Ba₂CrO₆Ru (Fm3̄m) was studied in r2SCAN, where its heat of formation equals -2.38 eV/atom.
Within r2SCAN, HfNiS₂ (Pnma) is found to have a rigidity modulus of 60 GPa and a Young's modulus E of 153 GPa.
Within r2SCAN, F₈PbZr (Pc) (metal: Li, role: cathode) is found to have an average discharge voltage to a 1.5 V cutoff vs. Li metal of 3.87 V, a lithium storage capacity with a lower cutoff voltage of 1.5 V of 238 mAh/g and a volume change on Li uptake down to 1.5 V of 29 %.
Within HSE06, Li₂NaNbO₄ (I4̄2m) is found to have a heat of formation of -2.40 eV/atom.
When SSeU (Pnma) is measured, the net moment is 0.363 μB/atom (at 2 K, by SQUID magnetometry, on a single crystal). Within r2SCAN, SSeU (Pnma) (remark: the magnetic order is undecided) is found to have a maximum local magnetic moment of 1.93 μ_B, a volume magnetization μ_0M of 0.35 T, a Fermi-level spin polarization magnitude of 97 % and an energy of the lowest non-ferromagnetic order relative to the ferromagnetic state of 3 meV per magnetic atom.
NaLi2Ba3F9 (P63/mmc) (compare: mixture) was studied in RPBE against the same mixture, where its RPBE formation energy with respect to the mixture of competing phases equals 57 meV per atom.
Within r2SCAN, F₂₁Pd₆PtRb₇ (R3̄) is found to have a maximum local magnetic moment of 1.21 μ_B, a volume magnetization μ_0M of 0.00 T and an energy of the lowest non-ferromagnetic order relative to the ferromagnetic state of -306 meV per magnetic atom.
Within r2SCAN+rVV10, LaS₄Sc (P2₁) is found to have a total magnetic moment per atom of 0.00 μB/atom.